{"compound": "triclinic C₆H₆In₂F₂O₄", "space_group": "P1̄", "method": "HSE06+D3", "calculated smallest direct gap [eV]": 4.495}
{"compound": "NdGaO3", "space_group": "Pnma", "method": "LAK", "magnetic moment [μB per atom]": 0.6}
{"compound": "tetragonal intermetallic Ni₅Co₂Sn", "space_group": "I4/mmm", "system": "under an applied pressure of 10 GPa", "method": "LDA", "magnetic moment [μB per atom]": 0.5}
{"compound": "tetragonal AgGeSeF", "space_group": "P4/nmm", "method": "HSE06", "calculated electronic band gap [eV]": 1.7}
{"compound": "orthorhombic intermetallic CuAg", "space_group": "Pmma", "system": "using the AgAu cell parameters", "method": "r2SCAN", "density of states within about 0.2 eV of the Fermi energy [states/eV per atom]": 0.323}
{"compound": "monoclinic Mo₃TiSSe₇", "space_group": "Cm", "system": "under an applied pressure of 4 GPa", "method": "GFN1-xTB (tight binding)", "calculated electronic band gap [eV]": 0.0}
{"compound": "rhombohedral Al₂PbZrO₆ (aluminum lead zirconium oxide)", "space_group": "R3", "method": "LDA", "remark": "doubtful: it includes the strain energy of another functional's geometry", "formation energy [eV/atom]": -3.0}
{"compound": "orthorhombic C₁₀H₄F₂O₂S", "space_group": "Pnma", "method": "optPBE-vdW", "cell volume per atom [Å3/atom]": 11, "experimental value": "volume 11.22 Å³/atom (120 K, diffraction)"}
{"compound": "2H-CuYO₂", "space_group": "P6₃/mmc", "system": "under biaxial strain of -1.5% in the (0001) plane", "method": "HSE06", "a-axis length [Å]": 3.469, "c lattice constant [Å]": 11.51, "crystal density [g/cm3]": 5.105, "nearest-neighbor distance averaged over all atoms [Å]": 1.936, "minimum first-shell coordination distance d_min of Cu [Å]": 1.827, "largest Cu–ligand distance in the first coordination shell [Å]": 1.827, "experimental value": "unstrained CuYO2 (P63/mmc): a = 3.522, c = 11.42 Å (powder)"}
{"compound": "SrGeZnSb2", "space_group": "Cmc21", "method": "TPSS", "calculated electronic band gap [eV]": 0.0}
{"compound": "orthorhombic intermetallic CaCoIn", "space_group": "Pnma", "system": "using the CaRhIn cell parameters", "method": "MACE-MPA-0 (machine-learned potential)", "Voigt–Reuss–Hill shear modulus [GPa]": 23.21, "Young's modulus (Voigt–Reuss–Hill average) [GPa]": 58.29, "VRH Poisson's ratio": 0.256, "longitudinal sound velocity vl (polycrystalline) [km/s]": 3.663, "shear sound speed (polycrystalline) [km/s]": 2.098, "θD from elastic constants [K]": 246.0}
{"compound": "Cd3Mg3S2Se4", "space_group": "P3m1", "system": "-3% uniaxial strain along [11-20]", "method": "r2SCAN", "electron effective mass m* [mₑ]": 0.19}
{"compound": "rhombohedral CrWO₃ (chromium tungsten oxide)", "space_group": "R3̄c", "method": "r2SCAN", "a-axis length [Å]": 5.250, "c lattice constant [Å]": 14.17, "crystal density [g/cm3]": 8.361, "nearest-neighbor distance averaged over all atoms [Å]": 2.013}
{"compound": "rhombohedral PbFe₂ZrO₆ (lead iron zirconium oxide)", "space_group": "R32", "system": "using the PbAl₂ZrO₆ cell parameters", "method": "PBEsol", "density of states within about 0.2 eV of the Fermi energy [states/eV per atom]": 0.453, "spin polarization near the Fermi level [%]": -74.62, "largest local magnetic moment (spin contribution) [μ_B]": 2.325}
{"compound": "Cd2NiC10N4O8H14Cl4", "space_group": "P-1", "method": "HSE06", "remark": "doubtful: two programs disagree under PBEsol", "calculated electronic band gap [eV]": 3.9}
{"compound": "tetragonal intermetallic Ti₅Mn₃", "space_group": "P4/mmm", "system": "using the Zr₅Mn₃ cell parameters", "method": "r2SCAN", "remark": "doubtful", "density of states within about 0.2 eV of the Fermi energy [states/eV per atom]": 1.065, "spin polarization near the Fermi level [%]": -53.82, "largest local magnetic moment (spin contribution) [μ_B]": 2.703}
{"compound": "rhombohedral ZnGa₂Se₄ (zinc gallium selenide)", "space_group": "R3m", "method": "r2SCAN+D3(BJ)", "density of states within about 0.2 eV of the Fermi energy [states/eV per atom]": 0.090}
{"compound": "tetragonal BiCa₄S₂Cl", "space_group": "I4/mmm", "method": "WC", "cell volume per atom [Å3/atom]": 26}
{"compound": "monoclinic La₄SbP₂Te", "space_group": "P2/m", "method": "PBEsol", "softest optical mode frequency at q = 0 (negative if unstable) [cm^-1]": 71.58}
{"compound": "rhombohedral LiAuH₂ (lithium gold hydride)", "space_group": "R3̄m", "method": "r2SCAN+D3(BJ)", "mh* (harmonic average over directions) [mₑ]": 0.146}
{"compound": "tetragonal Rb₃CrO₈ (rubidium chromium oxide)", "space_group": "I4̄2m", "system": "using the K₃CrO₈ cell parameters", "method": "r2SCAN", "calculated electronic band gap [eV]": 2.5}
{"compound": "tetragonal Hf₄NbC₄ (hafnium niobium carbide)", "space_group": "I4/m", "method": "TPSS", "density of states within about 0.2 eV of the Fermi energy [states/eV per atom]": 0.425}
{"compound": "tetragonal ZrRhAs (zirconium rhodium arsenide)", "space_group": "P4/nmm", "method": "HSE06", "formation energy [eV/atom]": -0.6}
{"compound": "orthorhombic C₂H₆Cl₅TaTe", "space_group": "Cmc2₁", "system": "under an applied pressure of 3 GPa", "method": "rVV10", "cell volume per atom [Å3/atom]": 15, "experimental value": "C2H6Cl5TaTe (Cmc21) at ambient pressure: volume 17.25 Å³/atom (100 K, diffraction)"}